DFT results

| Compound | Symmetry | Case | Theory | Remark | Result | lab value |
|---|---|---|---|---|---|---|
| Rb2PdH4 | P42/mnm | antimony incorporated on the palladium sublattice, 1 in every 8 substituted | r²SCAN+D3(BJ)-ATM | - | net spin moment of the cell 1 μB; largest spin moment on one atom 0.081 μB | - |
| Zr2TaMoC4 | P1 | niobium incorporated on the tantalum sublattice, 1 in every 4 substituted | DFT-LDA | doubtful: it includes the strain energy of another functional's geometry | substitution energy 0.15 eV | - |
| (100) Sc2Au6In surface | C2/m | 8.7 Å thick layer | GGA-PBEsol | - | surface energy 1.36 J/m2 | - |
| (11-20) alpha-SrUO4 surface | - | 7.8 Å thick layer | r²SCAN | - | surface energy 0.89 J/m2 | - |
| ordered CaGa0.5Al0.5 | Cmcm | neutral gallium on the aluminum site, 32-atom simulation cell | HISS | - | density of states within about 0.4 eV of the Fermi level 0.432 states/eV per atom | - |
| Ca2RhN2 | I4/mmm | neutral H interstitial, 25-atom cell, from the pure elements | r²SCAN | - | defect formation energy -0.32 eV | - |
| MgV2O6 | C2/m | phosphorus incorporated on the oxygen sublattice (5-fold site), 1 in every 36 substituted | r²SCAN0 | - | net spin moment of the cell 1 μB; largest spin moment on one atom 0.968 μB | - |
| (11-20) Ni5Cu surface | P-6m2 | 6.1 Å thick layer | PET-OMat-S (machine-learned potential) | - | surface energy 2.27 J/m2 | - |
| (110) ordered Hf0.8Zr0.2C surface | I4/mmm | 9.2 Å thick layer | HSE | - | calculated band gap 0.00 eV | - |
| scheelite-type LuVO4 | I41/a | Cu substituting for V, 1 in 4 | r²SCAN-L | - | net spin moment of the cell 2 μB; largest spin moment on one atom 0.511 μB | - |
| pyrite PtN2 | - | - | r²SCAN | - | lattice constant a 4.829 Å; density 13.16 g/cm³; mean distance to the nearest neighbour 1.641 Å; shortest distance between two atoms 1.418 Å | a = 4.804 Å (synchrotron X-ray diffraction) |
| (10-10) Ti2Al surface | P-62m | 4.3 Å thick layer | r²SCAN | - | work function 3.46 eV | - |
| Sc4GaAlN2 | P-6m2 | - | r²SCAN | - | density of states within about 0.2 eV of the Fermi level 0.522 states/eV per atom | - |
| (001) Hf2V2C3 surface | C2/m | 10.0 Å thick layer | GGA-PBEsol | - | surface energy 2.51 J/m2 | - |
| BaRhTeO6 | P312 | - | r²SCAN | - | energy of formation -1.60 eV/atom | - |
| VCr2C2 | Cmc21 | - | r²SCAN | - | density 6.494 g/cm³; mean distance to the nearest neighbour 1.968 Å; lattice constant a 2.862 Å; lattice constant b 9.317 Å; lattice constant c 6.864 Å; mean distance from Cr to its 4 nearest neighbours 2.015 Å | - |
| (110) Ti5Fe4Rh surface | P4/mmm | 6.2 Å thick layer | r²SCAN | doubtful | net moment 0.28 μB/atom | - |
| monoclinic ZnWO4 | - | hafnium incorporated on the tungsten sublattice, 1 in every 4 substituted | HISS | - | calculated widest gap near the Fermi level 4.996 eV; calculated gap between filled and empty levels 0.185 eV | - |
| MgZn2O3 | C2221 | calcium incorporated on the magnesium sublattice, 1 in every 8 substituted | HSE | - | calculated widest gap near the Fermi level 3.281 eV; calculated gap between filled and empty levels 3.281 eV | MgZn2O3 (alloy, P63mc): band gap = 3.99 eV (film, optical transmission) |
| Zr3Ir2NiZn2Ga | Cm | scandium incorporated on the zirconium sublattice (site 1 of 2), 1 in every 9 substituted | TPSS | doubtful: it includes the strain energy of another functional's geometry | substitution energy 0.02 eV | - |
| Ta2Mo2WCrN6 | Cm | - | PET-OMat-S (machine-learned potential) | - | energy of formation -0.61 eV/atom | - |
| MgCdO2 | Pmmn | (010) surface, 4.5 Å film | HSEsol | - | calculated band gap 2.65 eV | - |
| YCuSTe | P21/c | - | r²SCAN | - | energy of formation -1.37 eV/atom | - |
| (311) Ir2Si surface | Fm-3m | 11.8 Å thick layer | PET-OMAD-S (machine-learned potential) | - | surface energy 2.50 J/m2 | - |
| ScSbSeTe2 | - | freestanding sheet | DFT-LDA | - | ionization energy 5.42 eV | - |
| Hf2TiSe6 | - | neutral titanium monovacancy in a sheet, 36-atom simulation cell | optB86b-vdW | - | calculated widest gap near the Fermi level 0.270 eV; calculated gap between filled and empty levels 0.000 eV | - |
| (11-20) Ta3VN4 surface | P-6m2 | 5.8 Å thick layer | GGA-PBEsol | - | net moment 0.12 μB/atom | - |
| LaMn6Sn4Ge2 | P6/mmm | - | GGA-PBEsol | - | density of states within about 0.4 eV of the Fermi level 0.633 states/eV per atom; spin polarisation near the Fermi level -8.31 %; shear modulus (Hill average) 83.82 GPa; Young's modulus (Hill average) 207.1 GPa; elastic constant C11 249.9 GPa; elastic constant C12 79.16 GPa | - |
| Y2AuZn5 | P21/m | - | SG4 | - | density of states within about 0.4 eV of the Fermi level 0.534 states/eV per atom | - |
| Al5BN3As3 | P3m1 | - | vdW-DF3-opt1 | - | density of states within about 0.4 eV of the Fermi level 0.106 states/eV per atom | - |
| (100) LaAuZn2Ge surface | I4mm | 8.5 Å thick layer | AM05 | doubtful: it includes the strain energy of another functional's geometry | surface energy 1.35 J/m2 | - |
| As2S2Se | P21/c | freestanding sheet, thickness of 2 layers | DFT-LDA | - | hole mass (harmonic mean over directions) 1.423 m_e | - |